{"compound": "yttrium scandium gallium nitride Y2ScGaN4", "space_group": "R3m", "method": "PET-OMAD-S (machine-learned potential)", "Voigt–Reuss–Hill shear modulus [GPa]": 73.22, "E_VRH [GPa]": 193.3, "elastic stiffness constant C11 [GPa]": 311.9, "elastic stiffness constant C12 [GPa]": 136.0, "elastic stiffness constant C13 [GPa]": 92.72, "elastic stiffness constant C33 [GPa]": 344.5}
{"compound": "Ba2AgCuBi2", "space_group": "P-6m2", "method": "DFT-PBEsol", "DOS within ~0.2 eV of EF [states/eV per atom]": 0.086, "Voigt–Reuss–Hill shear modulus [GPa]": 25.76, "E_VRH [GPa]": 64.04, "elastic stiffness constant C11 [GPa]": 93.75, "elastic stiffness constant C12 [GPa]": 36.19, "elastic stiffness constant C13 [GPa]": 21.99}
{"compound": "palladium", "space_group": "Fm-3m", "system": "-0.75% biaxial strain parallel to (111)", "method": "MEAM (force field)", "cell volume per atom [Å³ per atom]": 14.6, "observed": "unstrained Pd (Fm-3m): volume = 14.71 Å³/atom (diffraction)"}
{"compound": "W-Mo compound W5Mo4", "space_group": "I4/mmm", "system": "P = 10 GPa", "method": "DFT-PBEsol", "remark": "without LO-TO splitting", "highest Γ-point phonon frequency [cm^-1]": 265}